Relaxed structures from a DFT study of interstitial B in AlP (F-43m)

They can include metastable forms and reference structures, such as a clean host or a free molecule. Learned potentials proposed many of the starting structures, and made any amorphous part.

A periodic cell (Al27BP27, charge +1), relaxed in r2SCAN with forces of up to 0.14 eV/Å left:
55
Lattice="-8.2175 0 8.2175 0 8.2175 8.2175 -8.2175 8.2175 0" pbc="T T T"
Al -0.026 0.033 0.03
Al -5.47 2.745 2.744
Al -8.18 5.486 2.732
Al -2.74 5.477 2.743
Al -5.488 8.169 2.726
P -4.106 4.116 4.108
P -6.853 6.852 4.125
P -9.576 9.6 4.103
Al -5.496 0.009 5.501
Al -8.175 2.727 5.48
Al -2.742 2.745 5.472
Al -10.817 5.487 5.467
Al -5.476 5.476 5.478
Al -8.235 8.209 5.482
Al -2.723 8.169 5.491
Al -5.516 10.735 5.52
Al -8.223 13.726 5.527
P -12.314 9.583 6.835
P -9.586 12.322 6.838
P -6.85 4.123 6.851
P -9.601 6.896 6.901
P -4.123 6.852 6.855
P -6.936 9.555 6.939
Al -5.479 2.727 8.178
Al -8.207 5.492 8.215
Al -2.728 5.485 8.184
Al -5.482 8.203 8.238
Al -5.527 13.732 8.226
Al -10.956 8.283 8.28
Al -8.29 10.967 8.293
P -12.325 12.329 9.509
P -9.579 4.122 9.576
P -12.317 6.836 9.574
P -6.889 6.887 9.614
P -15.037 9.592 9.59
P -4.106 9.599 9.574
P -6.835 12.324 9.588
P -9.582 15.05 9.585
P -9.695 9.697 9.698
Al -5.454 5.477 10.835
Al -16.392 10.954 10.941
Al -10.936 16.417 10.936
Al -8.275 8.281 10.957
Al -11.135 11.123 11.138
P -9.571 6.836 12.32
P -12.341 9.498 12.343
P -6.832 9.581 12.317
P -9.51 12.332 12.329
P -14.948 12.373 12.442
P -12.364 15 12.379
B -12.789 12.699 12.802
P -12.438 12.388 14.941
P -9.587 9.592 15.037
P -15.095 15.113 15.095
Al -10.941 10.952 16.39

A periodic cell (Al27BP27, charge +1), relaxed in r2SCAN with forces of up to 0.21 eV/Å left:
55
Lattice="-8.2175 0 8.2175 0 8.2175 8.2175 -8.2175 8.2175 0" pbc="T T T"
Al -2.749 2.735 0.018
Al -2.76 0.016 2.746
Al -5.481 2.747 2.747
Al -2.735 5.47 2.761
Al -5.344 8.09 2.831
Al -0.223 2.902 2.973
P -4.127 4.127 4.121
P -6.873 6.865 4.106
P -9.659 9.572 4.183
Al -2.745 2.766 5.486
Al -5.488 5.502 5.479
Al -0.024 5.472 5.476
Al -8.224 8.231 5.501
Al -2.749 8.223 5.484
Al -5.494 10.955 5.492
P -6.867 4.126 6.838
P -9.578 6.831 6.845
P -12.276 9.573 6.798
P -4.116 6.862 6.855
P -6.856 9.597 6.859
P -9.601 12.345 6.865
Al -5.318 2.861 8.055
Al -0.098 8.086 8.074
Al -8.216 5.486 8.241
Al -2.742 5.501 8.229
Al -10.926 8.209 8.212
Al -5.486 8.226 8.224
Al -8.226 10.965 8.22
Al -5.472 13.661 8.211
P -14.473 9.046 8.981
P -9.621 4.141 9.584
P -12.276 6.795 9.574
P -6.854 6.862 9.593
P -9.585 9.59 9.585
P -4.121 9.596 9.594
P -12.322 12.345 9.606
P -6.849 12.326 9.588
P -9.587 15.083 9.61
B -15.499 9.919 10.045
Al -10.942 10.956 10.948
Al -8.213 13.687 10.949
Al -5.503 5.488 10.957
Al -8.225 8.221 10.961
P -9.597 6.863 12.334
P -12.324 9.611 12.326
P -6.847 9.587 12.321
P -9.581 12.327 12.317
P -12.323 15.05 12.316
P -15.061 12.364 12.369
Al -5.472 8.209 13.665
Al -8.209 10.955 13.675
Al -10.951 13.688 13.69
P -15.053 15.013 15.014
P -9.59 9.611 15.055
P -12.314 12.314 15.056

A periodic cell (Al27BP27, atomic moments summing to 0.4 μB), relaxed in r2SCAN with forces of up to 0.18 eV/Å left:
55
Lattice="-8.2175 0 8.2175 0 8.2175 8.2175 -8.2175 8.2175 0" pbc="T T T"
Al -0.137 2.703 2.691
Al -2.768 5.482 2.739
P -4.125 4.093 4.09
P -6.865 6.843 4.088
P -9.632 9.536 4.1
Al -5.479 5.479 5.449
Al -2.756 2.729 5.461
Al -0.048 5.505 5.546
Al -8.231 8.184 5.473
Al -2.731 8.191 5.492
Al -5.486 10.913 5.485
P -6.878 4.107 6.794
P -9.616 6.811 6.818
P -4.112 6.829 6.843
P -12.334 9.538 6.805
P -6.862 9.551 6.847
P -9.592 12.297 6.848
Al -5.524 2.704 8.087
Al -8.242 5.449 8.195
Al -2.671 5.508 8.176
Al -10.962 8.182 8.203
Al -5.494 8.175 8.217
Al -8.223 10.925 8.217
Al -2.77 10.924 8.185
Al -5.495 13.685 8.205
Al -16.346 8.312 8.309
P -12.251 12.312 9.508
P -9.647 4.106 9.553
P -12.349 6.843 9.569
P -6.859 6.786 9.575
B -15.091 9.514 9.565
P -9.592 9.55 9.575
P -4.13 9.562 9.572
P -6.859 12.309 9.576
P -9.557 15.093 9.578
P -14.234 10.865 10.428
Al -13.778 8.234 10.875
Al -8.222 8.172 10.94
Al -2.777 8.167 10.937
Al -5.497 10.93 10.942
Al -13.729 13.591 10.924
Al -8.229 13.683 10.944
Al -10.951 10.916 10.952
P -9.596 6.832 12.327
P -12.316 9.529 12.336
P -6.868 9.558 12.306
P -9.597 12.308 12.303
P -12.368 15.009 12.287
P -15.148 12.309 12.401
Al -5.5 8.169 13.66
Al -8.247 10.925 13.67
Al -10.989 13.656 13.665
P -9.579 9.571 15.074
P -12.354 12.308 15.055
P -15.079 15.092 15.093

A periodic cell (Al27BP27, atomic moments summing to 0.4 μB), relaxed in r2SCAN with forces of up to 0.29 eV/Å left:
55
Lattice="-8.2175 0 8.2175 0 8.2175 8.2175 -8.2175 8.2175 0" pbc="T T T"
Al -2.776 5.493 2.732
Al -5.421 8.154 2.85
Al -0.142 2.884 2.955
P -4.13 4.109 4.098
P -6.877 6.827 4.109
P -9.636 9.56 4.132
Al -2.77 2.729 5.476
Al -5.495 5.462 5.485
Al -0.045 5.498 5.495
Al -8.224 8.213 5.481
Al -2.721 8.203 5.512
P -6.871 4.103 6.85
P -9.591 6.835 6.85
P -4.119 6.834 6.843
P -12.328 9.56 6.815
P -6.855 9.588 6.834
P -9.612 12.319 6.834
Al -5.481 2.702 8.158
Al -8.22 5.472 8.226
Al -10.958 8.218 8.2
Al -5.486 8.211 8.202
Al -2.741 10.935 8.224
Al -8.232 10.953 8.197
Al -10.953 13.691 8.216
Al -5.493 13.679 8.199
B -15.105 9.315 9.004
P -12.325 12.318 9.538
P -9.61 4.115 9.598
P -6.852 6.85 9.579
P -12.361 6.868 9.564
P -9.592 9.583 9.571
P -4.127 9.584 9.58
P -6.859 12.318 9.57
P -9.585 15.062 9.56
P -14.558 10.231 10.41
Al -5.479 5.468 10.932
Al -8.228 8.212 10.947
Al -2.745 8.203 10.921
Al -5.498 10.949 10.95
Al -10.959 10.956 10.938
Al -8.233 13.684 10.93
P -9.611 6.853 12.314
P -6.86 9.579 12.319
P -9.588 12.321 12.314
P -12.319 15.054 12.296
P -12.257 9.577 12.381
P -15.075 12.426 12.406
Al -5.485 8.193 13.669
Al -8.227 10.944 13.691
Al -13.695 10.96 13.695
Al -10.956 13.689 13.683
P -15.053 15.003 14.999
P -9.592 9.588 15.065
P -12.312 12.322 15.07
Al -8.23 8.102 16.304
